- As4S5 (tetraarsenic pentasulfide) (space group #4), on the lattice of P4S5: rVV10 (remark: without LO-TO splitting) highest optical phonon frequency at Γ 364 1/cm
- Ca2Au3 (space group #164): HSE06 (remark: without LO-TO splitting) highest optical phonon frequency at Γ 191 1/cm
- HfZr2S5Se (space group #156): rVV10 (remark: without LO-TO splitting) highest optical phonon frequency at Γ 327 1/cm
- CuPbAsO4 (space group P-1): PBEsol (remark: without LO-TO splitting) highest optical phonon frequency at Γ 788 1/cm
- Sn2As2Te5 (space group P-3m1), -1% biaxial strain in the (0001) plane: rVV10 (remark: without LO-TO splitting) highest optical phonon frequency at Γ 168 1/cm
- In2Al2NP3 (space group #38): GFN1-xTB (tight binding) (remark: without LO-TO splitting) highest optical phonon frequency at Γ 396 1/cm
- TaWB (space group #63): HSE06 (remark: without LO-TO splitting) highest optical phonon frequency at Γ 630 1/cm
- SrCa2Zn3 (space group #123): PET-OMAD-S (machine-learned potential) (remark: without LO-TO splitting) highest optical phonon frequency at Γ 175 1/cm
- CdPbO3 (space group #148): SevenNet-0 (machine-learned potential) (remark: without LO-TO splitting) highest optical phonon frequency at Γ 499 1/cm
- CsRbGeCl4 (space group #107), +2% uniaxial strain along [110], other dimensions held: HSE06 (remark: without LO-TO splitting) highest optical phonon frequency at Γ 213 1/cm
- CuGa2AsSe2 (space group #119): LDA (remark: without LO-TO splitting) highest optical phonon frequency at Γ 277 1/cm
- ordered Cd0.75Hg0.25S0.5Se0.5 (space group #160): LDA (remark: without LO-TO splitting) highest optical phonon frequency at Γ 287 1/cm
- Ta2Sn (space group I4/mmm): HSEsol (remark: without LO-TO splitting) highest optical phonon frequency at Γ 204 1/cm
- Cs2WO2S2 (space group #15), -2.25% biaxial strain in the (001) plane: PBEsol (remark: without LO-TO splitting) highest optical phonon frequency at Γ 889 1/cm
- NiTe (nickel(II) telluride) (space group #166), +2% uniaxial strain along [1-100]: r²SCAN+D3(BJ) (remark: without LO-TO splitting) highest optical phonon frequency at Γ 248 1/cm
- SrLiZn (space group P4/nmm): r2SCAN (remark: without LO-TO splitting) highest optical phonon frequency at Γ 287 1/cm
- Mn2OSe (space group #122), on the lattice of Zn2OSe: PET-OMat-S (machine-learned potential) (remark: without LO-TO splitting) highest optical phonon frequency at Γ 520 1/cm
- TaPdGeSi (space group #31): HSE06 (remark: without LO-TO splitting) highest optical phonon frequency at Γ 398 1/cm
- FePt2Hg (space group P4/mmm): PBEsol (remark: without LO-TO splitting) highest optical phonon frequency at Γ 260 1/cm
- Cu2CdGeSe2Te2 (space group #42): r2SCAN (remark: without LO-TO splitting) highest optical phonon frequency at Γ 241 1/cm
- Sc2AuZnSi2 (space group #187): HSE06 (remark: doubtful: it relaxed to a cell whose proportions differ from the given one's by over 8%; without LO-TO splitting) highest optical phonon frequency at Γ 371 1/cm
- CuO (cupric oxide) (space group #131): CHGNet 0.3.0 (machine-learned potential) (remark: without LO-TO splitting) highest optical phonon frequency at Γ 409 1/cm; vs lab value: CuO (monoclinic tenorite, C2/c): highest zone-centre phonon = 633.5 cm⁻¹ (powder, in situ Raman)
- NaCoF6 (space group #148), on the lattice of NaIrF6: CHGNet 0.3.0 (machine-learned potential) (remark: without LO-TO splitting) highest optical phonon frequency at Γ 512 1/cm
- Hf3Te2 (space group I4/mmm): r²SCAN+D3(BJ) (remark: without LO-TO splitting) highest optical phonon frequency at Γ 175 1/cm
- HfSiGe2O8 (space group Cmm2): PBEsol (remark: without LO-TO splitting) highest optical phonon frequency at Γ 855 1/cm
- Li3IrO4 (space group #65): PBEsol (remark: not the ground state; without LO-TO splitting) highest optical phonon frequency at Γ 690 1/cm
- Pb2SnSSe2 (space group #164), +2% biaxial strain in the (10-10) plane: PET-MAD-S 1.6 (machine-learned potential) (remark: without LO-TO splitting) highest optical phonon frequency at Γ 189 1/cm
- YGdAl4 (space group F-43m): HSE06 (remark: without LO-TO splitting) highest optical phonon frequency at Γ 382 1/cm
- TaB (space group Cmcm), +1.6% biaxial strain in the (001) plane, other dimensions held: HSEsol (remark: without LO-TO splitting) highest optical phonon frequency at Γ 618 1/cm
- MgZn5S2Te4 (space group P3m1), at 6 GPa: r2SCAN (remark: without LO-TO splitting) highest optical phonon frequency at Γ 429 1/cm
- orthorhombic VIr: LDA (remark: without LO-TO splitting) highest optical phonon frequency at Γ 342 1/cm
- BaMg2Sb2 (space group #139): r2SCAN (remark: without LO-TO splitting) highest optical phonon frequency at Γ 269 1/cm